Calculated properties

[HSE06] Cu2BiScSe4 (Fmm2): lattice constant a = 8.524 Å, lattice constant b = 8.518 Å, lattice constant c = 11.61 Å, density = 5.491 g/cm³, mean distance to the nearest neighbour = 2.532 Å
[r²SCAN+D3(BJ)] ZrTaSn2S8 (P2/m): lattice constant a = 8.678 Å, lattice constant b = 3.583 Å, lattice constant c = 8.728 Å, density = 4.709 g/cm³, mean distance to the nearest neighbour = 2.513 Å, β of the conventional cell = 95.46 °
[HSE06] KNa4Cl5 (Immm): lattice constant a = 4.069 Å, lattice constant b = 5.879 Å, lattice constant c = 20.54 Å, density = 2.084 g/cm³, mean distance to the nearest neighbour = 2.830 Å
[r²SCAN+rVV10] GaB4N2P3 (R3m): lattice constant a = 2.862 Å, lattice constant c = 45.77 Å, density = 3.590 g/cm³, mean distance to the nearest neighbour = 1.784 Å
[r2SCAN] LuTaO4 (Cmc2_1): lattice constant a = 3.819 Å, lattice constant b = 15.31 Å, lattice constant c = 5.360 Å, density = 8.900 g/cm³, mean distance to the nearest neighbour = 1.994 Å; vs measured: LuTaO4 (phase not stated): density 9.75 g/cm³
[r²SCAN+D3(BJ)] oxammite (C2H10N2O5), at 4 GPa: lattice constant a = 7.761 Å, lattice constant b = 10.34 Å, density = 1.775 g/cm³, mean distance to the nearest neighbour = 1.096 Å, shortest distance from C to its first shell of neighbours = 1.253 Å, longest distance from C to its first shell of neighbours = 1.253 Å; vs measured: C2H10N2O5 (P21212): a = 8.035, b = 10.309, c = 3.795 Å (diffraction, on the paper's own axes)
[PBEsol] alpha-NaCoO2, +0.5% uniaxial strain along [1-100]: lattice constant a = 2.900 Å, lattice constant c = 15.36 Å, density = 5.087 g/cm³, mean distance to the nearest neighbour = 2.023 Å, shortest distance from Co to its first shell of neighbours = 1.925 Å, longest distance from Co to its first shell of neighbours = 1.930 Å; vs measured: unstrained NaCoO2 (O3-type layered, R-3m): a = 2.886, c = 15.587 Å (300 K, hexagonal setting, synchrotron powder XRD)
[HSE06+D3] C2H12Ga2N2 (P2_1/c), at 0.5 GPa: lattice constant a = 4.927 Å, lattice constant b = 7.113 Å, lattice constant c = 10.54 Å, density = 2.037 g/cm³, mean distance to the nearest neighbour = 1.228 Å, shortest distance from N to its first shell of neighbours = 1.019 Å
[HSE06] Mg2CdS2Te (Cmc2_1), +3% biaxial strain in the (001) plane: lattice constant a = 13.17 Å, lattice constant b = 7.504 Å, lattice constant c = 6.656 Å, density = 3.563 g/cm³, mean distance to the nearest neighbour = 2.555 Å, shortest distance from Te to its first shell of neighbours = 2.832 Å
[r2SCAN] Ga3PAsSb (P3m1), -2% uniaxial strain along [0001]: lattice constant a = 4.085 Å, lattice constant c = 39.14 Å, density = 5.129 g/cm³, mean distance to the nearest neighbour = 2.422 Å, shortest distance from Ga to its first shell of neighbours = 2.328 Å, longest distance from Ga to its first shell of neighbours = 2.619 Å
[PBEsol] Hf2Co3Ni4 (C2/m): lattice constant a = 4.585 Å, lattice constant b = 8.022 Å, lattice constant c = 6.207 Å, density = 11.63 g/cm³, mean distance to the nearest neighbour = 2.419 Å, β of the conventional cell = 105.9 °
[HSE06+D3] C16H10HgN4S4 (C2), at 2 GPa: lattice constant a = 22.61 Å, lattice constant b = 4.703 Å, lattice constant c = 7.835 Å, density = 2.484 g/cm³, mean distance to the nearest neighbour = 1.256 Å, shortest distance from S to its first shell of neighbours = 1.629 Å; vs measured: C16H10HgN4S4 (C2): a = 23.066, b = 5.003, c = 8.022 Å (single crystal, 105 K, single-crystal diffraction, on the paper's own axes)
[r2SCAN] CoIn2 (Fddd), +0.75% uniaxial strain along [001]: lattice constant a = 5.147 Å, lattice constant b = 9.477 Å, lattice constant c = 17.82 Å, density = 8.821 g/cm³, mean distance to the nearest neighbour = 2.659 Å, shortest distance from Co to its first shell of neighbours = 2.656 Å; vs measured: CoIn2 (Fddd): a = 5.3, b = 9.405, c = 17.858 Å (295 K, X-ray diffraction, on the paper's own axes); unstrained CoIn2 (CuMg2 type, Fddd): density 8.68 g/cm³
[HSE06] Sr2BiSbO4BrCl (Pm), at 2 GPa: lattice constant a = 6.813 Å, lattice constant b = 4.181 Å, lattice constant c = 7.725 Å, density = 5.336 g/cm³, mean distance to the nearest neighbour = 2.306 Å, shortest distance from Cl to its first shell of neighbours = 2.951 Å
[r2SCAN] CuTlS2 (P-4m2): lattice constant a = 3.992 Å, lattice constant c = 5.598 Å, density = 6.181 g/cm³, mean distance to the nearest neighbour = 2.376 Å; vs measured: CuTlS2 (chalcopyrite, I-42d): density 6.32 g/cm³
[HSE06] RbLiCuAs (P2_1/m), +2% biaxial strain in the (001) plane: lattice constant a = 6.458 Å, lattice constant b = 5.077 Å, lattice constant c = 6.503 Å, density = 3.608 g/cm³, mean distance to the nearest neighbour = 2.673 Å, shortest distance from Rb to its first shell of neighbours = 3.367 Å
[HSE06] Li2MnSiSe4 (I-42m), +1.5% biaxial strain in the (001) plane: lattice constant a = 5.746 Å, lattice constant c = 11.41 Å, density = 3.638 g/cm³, mean distance to the nearest neighbour = 2.386 Å, shortest distance from Mn to its first shell of neighbours = 2.612 Å, longest distance from Mn to its first shell of neighbours = 2.612 Å
[r2SCAN] V15Fe (Cmmm), at 8 GPa: lattice constant a = 5.854 Å, lattice constant b = 8.263 Å, lattice constant c = 8.298 Å, density = 6.785 g/cm³, mean distance to the nearest neighbour = 2.513 Å, shortest distance from V to its first shell of neighbours = 2.480 Å
[PBEsol] Na2MnSnSe4 (I-4): lattice constant a = 6.831 Å, lattice constant c = 9.643 Å, density = 3.952 g/cm³, mean distance to the nearest neighbour = 2.589 Å
[r2SCAN] Pd4Au5 (C2/m) (remark: doubtful: two programs disagree under PBEsol): lattice constant a = 8.989 Å, lattice constant c = 8.556 Å
[HSE06] CuFeBr2I2 (P1), +2% biaxial strain in the (001) plane: lattice constant a = 6.434 Å, lattice constant b = 6.473 Å, lattice constant c = 6.932 Å, density = 3.902 g/cm³, mean distance to the nearest neighbour = 2.451 Å, shortest distance from Cu to its first shell of neighbours = 2.497 Å
[PBEsol] Cd4SSeTe2 (I-42m): lattice constant a = 6.217 Å, lattice constant c = 12.37 Å, density = 5.666 g/cm³, mean distance to the nearest neighbour = 2.621 Å
[r2SCAN] CoPd2 (I4/mmm): lattice constant a = 2.709 Å, lattice constant c = 11.31 Å, density = 10.87 g/cm³, mean distance to the nearest neighbour = 2.619 Å
[HSE06] pyrochlore In2Ge2O7: lattice constant a = 9.724 Å, density = 7.034 g/cm³, mean distance to the nearest neighbour = 1.942 Å, shortest distance from Ge to its first shell of neighbours = 1.881 Å, longest distance from Ge to its first shell of neighbours = 1.881 Å